{"formula": "ReAl", "sg": "Pm-3m", "xc": "OFR2", "mean atomic volume [Å^3/atom]": 14.0}
{"formula": "Co3Ni", "sg": "P-6m2", "case": "+1% (0001) biaxial strain", "xc": "PET-OMat-S (machine-learned potential)", "mean atomic volume [Å^3/atom]": 10.9}
{"formula": "wurtzite GaAs", "sg": "P63mc", "case": "-1.5% biaxial strain in the (11-20) plane", "xc": "HSE06", "theoretical minimum direct band gap [eV]": 1.296, "harmonic average of the effective mass of holes over crystal directions [m0]": 0.179, "elastic strain energy [meV per atom]": 5.528, "average of the two in-plane principal stresses (tension taken as positive) [GPa]": -2.597, "observed": "unstrained GaAs (F-43m): hole mass = 0.51 m_e (300 K); unstrained GaAs (sphalerite, F-43m): band gap = 1.42 eV (298 K)"}
{"formula": "Sn8S4SeTe3", "sg": "C2/m", "case": "uniaxial strain ∥ [001]: +2%, transverse dimensions constant", "xc": "r2SCAN", "theoretical bandgap [eV]": 0.00}
{"formula": "NaLiZnSe2", "sg": "P3m1", "xc": "HSE06", "lattice constant a [Å]": 4.144, "c-axis lattice parameter [Å]": 7.107, "ρ [g/cm3]": 3.978, "nearest-neighbor distance averaged over all atoms [Å]": 2.568}
{"formula": "SrPb2Te3", "sg": "P-3m1", "xc": "LDA", "effective mass of electrons [m0]": 0.16}
{"formula": "Ti2FePdSb2", "sg": "I-42d", "case": "at 2.5 GPa", "xc": "DD-r2SCANH", "theoretical minimum direct band gap [eV]": 1.261}
{"formula": "Pt4CuAl3", "sg": "P2/m", "xc": "HSE06", "remark": "without LO-TO splitting", "maximum zone-center phonon frequency (no LO-TO splitting) [cm⁻¹]": 350}
{"formula": "MgV2S4", "sg": "Pnnm", "case": "in the MgNb2S4 lattice", "xc": "SOGGA", "remark": "doubtful: the gap is so narrow that the bands may be inverted", "effective mass of electrons [m0]": 0.82}
{"formula": "MnTe2", "sg": "R-3m", "xc": "SCAN+rVV10", "mean atomic volume [Å^3/atom]": 26.3, "observed": "MnTe2 (Pa-3): volume = 27.89 Å³/atom (diffraction)"}
{"formula": "SrTa7O9", "sg": "P4/mmm", "xc": "HSE06", "bulk modulus B0 [GPa]": 240}
{"formula": "D019 WCo3", "sg": "P63/mmc", "case": "-1.2% biaxial strain in the (0001) plane", "xc": "PBEsol", "DOS within ~0.2 eV of EF [states/eV per atom]": 0.786, "spin polarization ratio near the Fermi energy [%]": -0.58, "largest on-site spin moment [μ_B]": 0.295, "average of the two in-plane principal stresses (tension taken as positive) [GPa]": -8.245}
{"formula": "MoPt3Cu2", "sg": "P4/mmm", "case": "-0.5% (001) biaxial strain", "xc": "r2SCAN", "DOS within ~0.2 eV of EF [states/eV per atom]": 0.550, "elastic strain energy [meV per atom]": 0.570, "average of the two in-plane principal stresses (tension taken as positive) [GPa]": -1.426}
{"formula": "Pb2ScBiO6", "sg": "R-3", "case": "uniaxial strain ∥ [0001]: +1.5%, transverse dimensions constant", "xc": "r2SCAN", "theoretical bandgap [eV]": 1.76}
{"formula": "Cd2Hg2ZnSe5", "sg": "I-4m2", "xc": "Stillinger-Weber (force field)", "bulk modulus B0 [GPa]": 55}
{"formula": "PbMg7S6Se2", "sg": "P3m1", "xc": "PET-MAD-S 1.6 (machine-learned potential)", "lowest ω_opt(Γ) (< 0 if imaginary) [cm⁻¹]": -27.93}